First-principles data

Compound; Symmetry; System; Method; Remark; Result; measured
Ti5C3Si2 MAX phase; -; Ta substitutional on Ti (site 1 of 3), 1/20 substitution; LDA; -; density of states within about 0.4 eV of the Fermi level 0.348 states/eV per atom; -
A15 Ta3Au; Pm-3n; Nb substituting for Au, 1 in 8; BEEF-vdW; -; density of states within about 0.4 eV of the Fermi level 1.043 states/eV per atom; -
Ni7Si; Fm-3m; Ge substituting for Si, 1 in 4; PBEsol; -; "lattice constant a 6.940 Å; mean distance from the doped site to its 12 nearest neighbours 2.483 Å; change in volume per atom 0.725 %"; -
Hf2Zr5TaN8; P1; O substitutional on N (site 8 of 8), 1/16 substitution; HSE06; -; substitution energy -1.6 eV; -
Y2Pt3Pd3; Pmmm; Zn substitutional on Pt (site 3 of 3), 1/12 substitution; PBEsol; -; density of states within about 0.4 eV of the Fermi level 0.540 states/eV per atom; -
AgInTe4; P-1; -; PBEsol; -; volume 28 Å³ per atom; -
Nb5In2; C2/m; (1 0 0) slab, 9.9 Å thick layer; vdW-DF3-opt2; doubtful: it includes the strain energy of another functional's geometry; surface energy 2.1 J/m²; -
InGeI3; Cmcm; (1 1 0) slab, 8.3 Å thick layer; PBEsol; -; surface energy 0.2 J/m²; -
ordered InAs0.4Sb0.6; Cm; -; PET-MAD-S 1.6+D3(BJ) (machine-learned potential); -; energy of formation -0.3 eV per atom; -
AuAl; P-31m; Tl substitutional on Al, 1/18 substitution; r2SCAN+SOC; doubtful: it includes the strain energy of another functional's geometry; substitution energy 1.7 eV; -
1T-TaS2; P-3m1; Ru substituting for Ta, 1 in 9; rVV10; -; density of states within about 0.4 eV of the Fermi level 0.414 states/eV per atom; -
Ba2SrAu3Zn6Ga3; Fmm2; -; r2SCAN+D4; -; energy of formation -0.5 eV per atom; -
NbWGe4; C2/m; (1 0 0) slab, 12.5 Å thick layer; WC; -; density of states within about 0.2 eV of the Fermi level 0.574 states/eV per atom; -
MnB2GeO6; R-3; neutral Mn vacancy, 40-atom cell; r2SCAN; -; "mean outward shift of the defect site's first shell of neighbours 0.100 Å; largest shift of a host atom 0.184 Å"; -
RbCo2Se2; I4/mmm; -; HSE12; doubtful: the cells may be in different spin or electronic states, so their differences needn't come from the stated change; largest spin moment on one atom 2.316 μB; ordered moment 0.59 μB (single crystal, for Co, SQUID-VSM magnetisation)
Ag2CrBr6; R-3; -; HSEsol; -; calculated band gap 0.0 eV; -
Cu2CdGeSe3Te; Cm; P substitutional on Te, 1/4 substitution; PBEsol; -; substitution energy 0.4 eV; -
CoCu5Al4; C2/m; -; EAM (force field); -; "shear modulus (Hill average) 16.04 GPa; Young's modulus (Hill average) 45.47 GPa; Poisson's ratio (Hill average) 0.417; longitudinal speed of sound in a polycrystal 4.540 km/s; transverse speed of sound in a polycrystal 1.711 km/s; elastic Debye temperature 236.1 K"; -
MgAg3In3; R-3; (0001) surface, 11.1 Å film; r2SCAN; -; work function 4.2 eV; -
ordered Hf2Ge0.5Si0.5; I422; neutral Ge-on-Si antisite, calculated in a cell of 24 atoms; vdW-DF-C09; -; density of states within about 0.4 eV of the Fermi level 0.451 states/eV per atom; -
Sc5Pt4Sn; P4/mmm; -; PBEsol; -; energy of formation -1.1 eV per atom; -
SrPdSi3; I4mm; -; PBEsol; -; volume 18 Å³ per atom; -
Gd2SCl4; C2/c; (001) surface, 6.8 Å film; PBEsol; -; surface energy 0.6 J/m²; -
Sb6SeTe8; C2/m; sheet, 2 monolayers; rVV10; -; mean electron mass 0.09 electron masses; -